PBEsol predicts that CoAuAl2 [Fm-3m] has a mass density of 9.489 g/cm3, a mean nearest-neighbour distance of 2.602 angstrom, a lattice parameter along the a axis of 6.008 angstrom and an average of the 8 shortest interatomic distances from the Au site of 2.602 angstrom.
PBEsol gives rock-salt barium telluride [Fm-3m, No. 225] (under uniaxial strain of -1.5% in the [110] direction) an incompressibility of 33 GPa. As measured, BaTe (Fm-3m) has a bulk modulus of 29.4 GPa (high-pressure x-ray diffraction).
GLLB-SC predicts that cristobalite-type boron phosphate [I-4, No. 82] ((100) biaxial strain, ε = +2%) has a calculated smallest direct gap of 11.77 eV.
PBEsol gives rock-salt scandium monosulfide [Fm-3m, No. 225] (under uniaxial strain of +1.6% in the [001] direction) a mass density of 3.706 g/cm3, a mean nearest-neighbour distance of 2.569 angstrom, a minimum first-shell coordination distance d_min of Sc of 2.569 angstrom, a maximum distance from Sc to its first-shell neighbors of 2.615 angstrom and a mean transverse normal strain of -0.182 %. When unstrained ScS (Fm-3m) is measured, the density is 3.66 g/cm³ (x-ray).
PBEsol+D3(BJ) gives rhombohedral sodium indate [R-3m, No. 166] a calculated smallest direct gap of 2.074 eV. Experimentally, NaInO2 (R-3m) has a band gap of 3.85 eV (powder, diffuse reflectance).
PET-MAD-S 1.6 (machine-learned potential) gives tetragonal GaBP2 [P-4m2, No. 115] (-1.5% equibiaxial strain in (001), other strain components zero) a strain energy of 6.111 meV per atom and a ⟨σ∥⟩ (tension positive) of -4.334 GPa.
Stillinger-Weber (force field) predicts that wurtzite ZnS [P63mc] (+0.75% biaxial strain in the (0001) plane) has a volume of 19.9 Å^3/atom. In experiments on unstrained ZnS (P63mc), the volume is 19.81 Å³/atom (diffraction).
LDA predicts that half-Heusler ScNiSb [F-43m, No. 216] (under uniaxial strain of -2.4% in the [001] direction) has a volume of 17.5 Å^3/atom.
r²SCAN gives wurtzite boron nitride a volume of 5.9 Å^3/atom. Measurements on BN (F-43m) find a volume of 5.91 Å³/atom (diffraction).
SevenNet-l3i5 (machine-learned potential) gives trigonal SbAuPdSn [P3m1, No. 156] an elastic constant C44 of 15.72 GPa, a νH of 0.415, a longitudinal wave velocity of the polycrystalline aggregate of 3.259 km/s, a transverse acoustic velocity vT in polycrystalline form of 1.240 km/s and a Debye temperature from elastic constants of 148.5 K.
LDA predicts that cubic zirconium cobalt antimonide (ZrCoSb) [F-43m, No. 216] (in the unit cell of TiCoSb) has a calculated electronic band gap of 1.15 eV.
GFN1-xTB (tight binding) gives InAl2P2As [P3m1] an elastic constant C44 of 21.16 GPa, a νH of 0.323, an empirically estimated Vickers hardness of 3.975 GPa, a longitudinal wave velocity of the polycrystalline aggregate of 5.240 km/s, a transverse acoustic velocity vT in polycrystalline form of 2.679 km/s and a Debye temperature from elastic constants of 313.9 K.